compound & symmetry & case & theory & remark & result & experiment \\
\hline
MoSiC2 & P3m1 & - & DFT (r2SCAN) & - & lattice constant a 3.112 Å; lattice constant c 5.543 Å; density 5.290 g/cm³; mean distance to the nearest neighbour 1.930 Å; shortest distance from Si to its first shell of neighbours 1.883 Å; longest distance from Si to its first shell of neighbours 1.933 Å & - \\
Al$_{2}$NP & #187 & - & rev-vdW-DF2 & - & lattice constant a 3.661 Å; lattice constant c 5.749 Å; density 2.462 g/cm³; mean distance to the nearest neighbour 2.114 Å & - \\
MoSi6VZr & P2, monoclinic & +1.6% isotropic strain within the (001) plane & DFT (PBEsol) & - & lattice constant a 4.774 Å; lattice constant b 6.602 Å; lattice constant c 4.709 Å; density 5.238 g/cm³; mean distance to the nearest neighbour 2.550 Å; shortest distance from Mo to its first shell of neighbours 2.558 Å & - \\
Co3Pt2Ni3 & Pm & +1.5% uniaxial strain along [010] & DFT (PBEsol) & - & lattice constant a 4.478 Å; lattice constant b 2.620 Å; lattice constant c 8.292 Å; density 12.90 g/cm³; mean distance to the nearest neighbour 2.464 Å; shortest distance from Co to its first shell of neighbours 2.415 Å & - \\
CdHg3Zn2O6 & P3m1 & at 9 GPa & DFT (r2SCAN) & - & lattice constant a 3.274 Å; lattice constant c 18.19 Å; density 9.253 g/cm³; mean distance to the nearest neighbour 2.019 Å; shortest distance from Hg to its first shell of neighbours 2.112 Å; longest distance from Hg to its first shell of neighbours 2.246 Å & - \\
B$_{3}$PAs$_{2}$ & #44 & - & DFT (r2SCAN) & - & lattice constant a 3.323 Å; lattice constant b 9.968 Å; lattice constant c 4.701 Å; density 4.547 g/cm³; mean distance to the nearest neighbour 1.996 Å & - \\
scandium orthoaluminate (ScAlO$_{3}$) & #160 & -1% uniaxial strain along [11-20] & DFT (PBEsol) & - & lattice constant a 3.206 Å; lattice constant c 17.52 Å; density 3.857 g/cm³; mean distance to the nearest neighbour 1.908 Å; shortest distance from Al to its first shell of neighbours 1.845 Å; longest distance from Al to its first shell of neighbours 1.906 Å & unstrained ScAlO3 (perovskite, Pnma): density 4.28 g/cm³ \\
Sn5Si3 & P1 & - & DFT (PBEsol) & - & lattice constant a 6.199 Å; lattice constant b 6.491 Å; lattice constant c 6.506 Å; density 5.505 g/cm³; mean distance to the nearest neighbour 2.553 Å; shortest distance from Sn to its first shell of neighbours 2.594 Å & - \\
Na2NiTiO4 & P2/m & - & DFT (PBE) & - & lattice constant a 5.233 Å; lattice constant b 3.041 Å; lattice constant c 5.677 Å; density 4.191 g/cm³; mean distance to the nearest neighbour 2.096 Å; β of the conventional cell 108.3 ° & Na2NiTiO4 (NaFeO2 type, R-3m): density 4.29 g/cm³ (X-ray density) \\
Ag$_{2}$In$_{2}$Sn & #8 & - & DFT (PBEsol) & - & lattice constant a 9.728 Å; lattice constant b 4.305 Å; lattice constant c 6.762 Å; density 8.745 g/cm³; mean distance to the nearest neighbour 2.968 Å; β of the conventional cell 130.8 ° & - \\
RuCo2Ni2Si10 & R-3m & +1% biaxial strain in the (0001) plane & DFT (PBEsol) & - & lattice constant a 3.810 Å; lattice constant c 47.44 Å; density 5.155 g/cm³; mean distance to the nearest neighbour 2.301 Å; shortest distance from Co to its first shell of neighbours 2.240 Å; longest distance from Co to its first shell of neighbours 2.349 Å & - \\
Sn$_{2}$SrCaTi$_{4}$O$_{12}$ & #139 & - & DFT (LDA) & - & lattice constant a 5.451 Å; lattice constant c 15.39 Å; density 5.436 g/cm³; mean distance to the nearest neighbour 2.060 Å & - \\
BiSbTe3 & P3m1 & +1.5% uniaxial strain along [11-20] & r²SCAN+D3(BJ) & - & lattice constant a 4.341 Å; lattice constant c 30.91 Å; density 6.982 g/cm³; mean distance to the nearest neighbour 3.063 Å; shortest distance from Sb to its first shell of neighbours 3.005 Å; longest distance from Sb to its first shell of neighbours 3.180 Å & - \\
B3 aluminum monophosphide & - & at 6 GPa & DFT (PBEsol) & - & lattice constant a 5.358 Å; density 2.503 g/cm³; mean distance to the nearest neighbour 2.320 Å; shortest distance from Al to its first shell of neighbours 2.320 Å; longest distance from Al to its first shell of neighbours 2.320 Å; change in volume -5.914 % & AlP (cubic, F-43m) at ambient pressure: density 2.4 g/cm³ (300 K); AlP (sphalerite, F-43m) at ambient pressure: a = 5.451 Å (298 K) \\
silver chromium disulfide (AgCrS$_{2}$) & #160 & -2% uniaxial strain along [0001] & DFT (r2SCAN) & - & lattice constant a 3.553 Å; lattice constant c 19.95 Å; density 5.115 g/cm³; mean distance to the nearest neighbour 2.400 Å; shortest distance from Cr to its first shell of neighbours 2.387 Å; longest distance from Cr to its first shell of neighbours 2.446 Å & unstrained AgCrS2 (R3m): a = 3.488, c = 20.414 Å (4 K, diffraction) \\
CdInGaO$_{4}$ & #160 & - & DFT (PBEsol) & - & lattice constant a 3.378 Å; lattice constant c 27.04 Å; density 6.730 g/cm³; mean distance to the nearest neighbour 2.037 Å & - \\
CoPdNiSi6 & Imm2 & - & DFT (r2SCAN) & - & lattice constant a 3.827 Å; lattice constant b 5.585 Å; lattice constant c 11.49 Å; density 5.309 g/cm³; mean distance to the nearest neighbour 2.326 Å & - \\
MnFeCo$_{3}$Ni$_{3}$ & #115 & +1% biaxial strain in the (001) plane & DFT (PBE) & - & lattice constant a 3.596 Å; lattice constant c 6.953 Å; density 8.563 g/cm³; mean distance to the nearest neighbour 2.492 Å; shortest distance from Ni to its first shell of neighbours 2.483 Å; longest distance from Ni to its first shell of neighbours 2.543 Å & - \\
Cs3Mn2ZnF9 & P63/mmc & - & PBE+U & - & lattice constant a 6.271 Å; lattice constant c 15.21 Å & - \\
Ba$_{3}$CaF$_{8}$ & #221 & - & DFT (PBE) & - & lattice constant a 6.089 Å; density 4.443 g/cm³; mean distance to the nearest neighbour 2.543 Å & - \\
HgAsNI$_{2}$ & #38 & at 3 GPa & rev-vdW-DF2 & - & lattice constant a 3.857 Å; lattice constant b 9.997 Å; lattice constant c 7.117 Å; density 6.575 g/cm³; mean distance to the nearest neighbour 2.295 Å; shortest distance from Hg to its first shell of neighbours 2.106 Å & - \\
TiWO$_{5}$ & #38 & +1.6% uniaxial strain along [010] & DFT (LDA) & - & lattice constant a 3.739 Å; lattice constant b 3.841 Å; lattice constant c 12.46 Å; density 5.788 g/cm³; mean distance to the nearest neighbour 1.879 Å; shortest distance from W to its first shell of neighbours 1.815 Å & - \\
Hf3ZrO8 & P1 & +1% biaxial strain in the (001) plane & DFT (PBEsol) & - & lattice constant a 5.062 Å; lattice constant b 5.084 Å; lattice constant c 5.181 Å; density 9.396 g/cm³; mean distance to the nearest neighbour 2.067 Å; shortest distance from Hf to its first shell of neighbours 2.034 Å & - \\
NaScVO$_{4}$ & #26 & - & PBE+U & - & lattice constant a 3.095 Å; lattice constant b 10.88 Å; lattice constant c 9.311 Å & - \\
Ba2SnTiO6 & Fm-3m & at 3 GPa & DFT (PBEsol) & doubtful & lattice constant a 8.070 Å & - \\
NbTe4W & - & 2D slab, uniaxial Δa/a0 = +3%, with a the shortest lattice vector & DFT (LDA) & - & lattice constant a 3.617 Å; lattice constant b 6.042 Å; mean distance to the nearest neighbour 2.719 Å; height between the outermost atoms 3.787 Å; shortest distance from W to its first shell of neighbours 2.688 Å; longest distance from W to its first shell of neighbours 2.740 Å & - \\
NbMo & Cmm2 & - & DFT (r2SCAN) & - & lattice constant a 3.214 Å; lattice constant b 4.584 Å; lattice constant c 13.61 Å; density 9.388 g/cm³; mean distance to the nearest neighbour 2.742 Å; shortest distance from Mo to its first shell of neighbours 2.685 Å & - \\
Nb4CN3 & P-3m1 & -2.4% biaxial strain in the (11-20) plane & DFT (PBEsol) & - & lattice constant a 2.943 Å; lattice constant c 10.68 Å; density 8.653 g/cm³; mean distance to the nearest neighbour 2.142 Å; shortest distance from Nb to its first shell of neighbours 2.139 Å; longest distance from Nb to its first shell of neighbours 2.215 Å & - \\
Pt5Se4 & P21/c & -1.5% biaxial strain in the (001) plane & DFT (r2SCAN) & - & lattice constant a 6.515 Å; lattice constant b 4.588 Å; lattice constant c 11.36 Å; density 12.87 g/cm³; mean distance to the nearest neighbour 2.433 Å; shortest distance from Pt to its first shell of neighbours 2.426 Å & Pt5Se4 (P21/c): a = 6.584, b = 4.602, c = 11.1 Å (single crystal, X-ray diffraction, on the paper's own axes); unstrained Pt5Se4 (luberoite, P21/c): density 12.79 g/cm³ (measured specific gravity, synthetic) \\
TiSnS$_{4}$ & #164 & - & PBE+D3(BJ) & - & lattice constant a 3.531 Å; lattice constant c 11.32 Å; density 4.005 g/cm³; mean distance to the nearest neighbour 2.497 Å; shortest distance from Ti to its first shell of neighbours 2.450 Å; longest distance from Ti to its first shell of neighbours 2.450 Å & - \\
Ca$_{3}$CoVO$_{6}$ & #15 & - & PBE+U & - & lattice constant a 8.836 Å; lattice constant b 9.289 Å; lattice constant c 6.515 Å; β of the conventional cell 92.90 ° & - \\
HfZrMo4 & F-43m & at 5 GPa & DFT (PBEsol) & - & lattice constant a 7.456 Å; density 10.47 g/cm³; mean distance to the nearest neighbour 2.788 Å; shortest distance from Zr to its first shell of neighbours 3.091 Å; longest distance from Zr to its first shell of neighbours 3.228 Å; change in volume -2.286 % & - \\